formula & space group & system & measured & functional & remark & result \\
\hline
γ-Nb4N3 & - & +1% biaxial strain in the (001) plane & - & PBEsol & - & cell volume per atom 11.8 Å^3/atom \\
ordered Hf0.5Zr0.5O2 & P-4m2 & -2% biaxial strain in the (001) plane & - & PBE & - & elastic strain energy 15.88 meV atom⁻¹; avg. in-plane stress (+ = tension) -11.56 GPa \\
MgCdZnO3 & P2_1 & - & - & r2SCAN & - & conduction-band effective mass 0.25 m₀ \\
ordered Nb0.8Ta0.2N & P-6m2 & -1% uniaxial strain along [0001] & - & PET-OMAD-S (machine-learned potential) & - & cell volume per atom 10.6 Å^3/atom \\
Fe2Mn & I4/mmm & - & - & PBE & doubtful & magnetization M 0.69 μB/atom \\
ZrSe2 & P21/c & - & - & LDA & doubtful: it includes the strain energy of another functional's geometry & formation energy from the elements -1.28 eV/atom \\
stannous sulfate (SnSO4) & Pnma & at 9 GPa & SnSO4 (Pnma) at ambient pressure: volume 13.87 Å³/atom (diffraction) & r2SCAN+rVV10 & - & cell volume per atom 11.7 Å^3/atom \\
CoAgAl2 & P4/mmm & - & - & PBEsol & - & v_L (polycrystal) 5.695 km s⁻¹; transverse wave speed c_T in a polycrystalline solid 3.012 km s⁻¹; Θ_D (elastic) 419.8 K \\